HSE06 predicts that Ca3SiO5 [Cm] has a calculated lowest direct bandgap of 5.40 eV. HSE06 predicts that tetragonal BeO7Si2Sn2 [P-421m, #113] has a calculated lowest direct bandgap of 3.89 eV. HSE06 predicts that tetragonal ordered ZnTe0.8Se0.2 [I-4, #82] has a calculated lowest direct bandgap of 2.21 eV. HSE06 gives tetragonal AgOSbTh [P4/nmm, #129] a calculated lowest direct bandgap of 0.33 eV and a calculated band-gap energy (incl. SOC) of 0.00 eV. r²SCAN predicts that monoclinic ordered Cs5.5Na0.5MgGe8 [P21, #4] has a calculated lowest direct bandgap of 1.83 eV. HSE06 predicts that cubic Ba4Be4Ge19 [I-43m, #217] has a calculated lowest direct bandgap of 0.79 eV and a calculated band-gap energy (incl. SOC) of 0.76 eV. HSE06 gives monoclinic Ag2GdIr2LiO24S6 [Cc, #9] a calculated lowest direct bandgap of 4.09 eV. HSE06 gives orthorhombic BaLu2O7Pr2 [Cmc21, #36] (remark: 4f levels left out) a calculated lowest direct bandgap of 5.54 eV. HSE06 predicts that triclinic Na2O7Sn2Zr [P-1, #2] has a calculated lowest direct bandgap of 4.64 eV. r2SCAN+rVV10 predicts that trigonal Ga2Hf2MgSe8 [P-3m1, #164] has a calculated lowest direct bandgap of 0.64 eV. HSE06 gives tetragonal GeHfO8Zr2 [I-42m, #121] a calculated lowest direct bandgap of 6.08 eV. HSE06 gives trigonal P2Ra2S6 [P31m, #157] a calculated lowest direct bandgap of 3.21 eV. HSE06 gives monoclinic ordered CsBa0.5Sr0.5SiTe3 [C2, #5] a calculated lowest direct bandgap of 2.72 eV and a calculated band-gap energy (incl. SOC) of 2.61 eV. r2SCAN+rVV10 gives monoclinic AuCsS2Te [C2/m, #12] a calculated lowest direct bandgap of 1.21 eV. HSE06 gives cubic LaLi3N2 [Ia-3, #206] a calculated lowest direct bandgap of 2.83 eV. HSE06 predicts that orthorhombic CuK2Se4V [Fddd, #70] has a calculated lowest direct bandgap of 1.75 eV and a calculated band-gap energy (incl. SOC) of 1.44 eV. HSE06 predicts that hexagonal Br3LiPb3Se4Si [P63, #173] has a calculated lowest direct bandgap of 3.18 eV, a density of 5.81 g cm⁻³ and a signed distance to the hull of all other phases (positive above) of 1 meV atom⁻¹. HSE06 predicts that EuCu11SiO4(PO4)3 [Cm] has a calculated lowest direct bandgap of 1.18 eV. HSE06 gives InAl4N5 [P21] a calculated lowest direct bandgap of 4.21 eV, a calculated band-gap energy (incl. SOC) of 4.21 eV, a density of 4.33 g cm⁻³ and a signed distance to the hull of all other phases (positive above) of 33 meV atom⁻¹. In the lab, Al0.8In0.2N (alloy, P63mc) shows a band gap of 4.24 eV (film, along c, 300 K, spectroscopic ellipsometry). r²SCAN gives RbTlF4 [Pbcm] a calculated lowest direct bandgap of 3.44 eV. HSE06 predicts that NbS3-I has a calculated lowest direct bandgap of 1.40 eV. Measurements on NbS3 (type II, P21/m) find a band gap of 0.38 eV (Peierls gap 2Δ of the charge-density-wave state). r2SCAN+U predicts that rhombohedral Cr2Mo3O12 [R-3, #148] has a calculated lowest direct bandgap of 3.02 eV. HSE06 predicts that trigonal Se3Te [P3121, #152] has a calculated lowest direct bandgap of 1.37 eV. SCAN predicts that tetragonal FN3Pa2 [P42/mcm, #132] has a calculated lowest direct bandgap of 1.87 eV and a calculated band-gap energy (incl. SOC) of 1.55 eV.